As measured, unstrained Ti (P63/mmc) has a volume of 17.64 Å³/atom (diffraction). PBEsol predicts that alpha-Ti [P63/mmc] (+0.75% uniaxial strain along [0001]) has a mean atomic volume of 16.8 Å³ per atom. LDA gives trigonal GaIn2Sb2As [No. 156] a mean atomic volume of 29.6 Å³ per atom. PBEsol predicts that tetragonal TiSi3O8 [No. 115] (P-4m2-type ordering) has a mean atomic volume of 18.7 Å³ per atom. PBEsol gives Zr3Al3C5 [P63/mmc] (+2% biaxial strain in the (0001) plane) a mean atomic volume of 12.4 Å³ per atom. PBE+U gives tetragonal LaCo2F8 (lanthanum cobalt fluoride) [No. 121] a mean atomic volume of 13.2 Å³ per atom. PBEsol predicts that tetragonal TaVS5 (tantalum vanadium sulfide) [No. 107] has a mean atomic volume of 30.9 Å³ per atom. MACE-MPA-0 (machine-learned potential) gives orthorhombic ordered PbZr0.5Ti0.5O3 [No. 25] (-0.5% isotropic strain within the (001) plane) (remark: doubtful: it relaxed to a cell whose proportions differ from the given one's by over 8%) a mean atomic volume of 14.8 Å³ per atom. In the lab, AgGaTe2 (I-42d) shows a volume of 29.51 Å³/atom (diffraction). PET-OMAD-S (machine-learned potential) predicts that AgGaTe2 [I-42d] has a mean atomic volume of 30.0 Å³ per atom. BLYP gives orthorhombic Zn2CrGe2 (zinc chromium germanide) [No. 44] (remark: doubtful: it relaxed to a cell whose proportions differ from the given one's by over 8%) a mean atomic volume of 19.8 Å³ per atom. r²SCAN gives rhombohedral CaAl2HfO6 (calcium aluminum hafnium oxide) [No. 155] a mean atomic volume of 9.8 Å³ per atom. PET-MAD-S 1.6 (machine-learned potential) gives trigonal MgHg2SeTe2 [No. 156] a mean atomic volume of 32.8 Å³ per atom. Measurements on Ca4Sb2O (I4/mmm) find a volume of 25.53 Å³/atom (diffraction). PET-OMAD-S (machine-learned potential) predicts that anti-Ruddlesden-Popper Ca4Sb2O [I4/mmm] has a mean atomic volume of 24.8 Å³ per atom.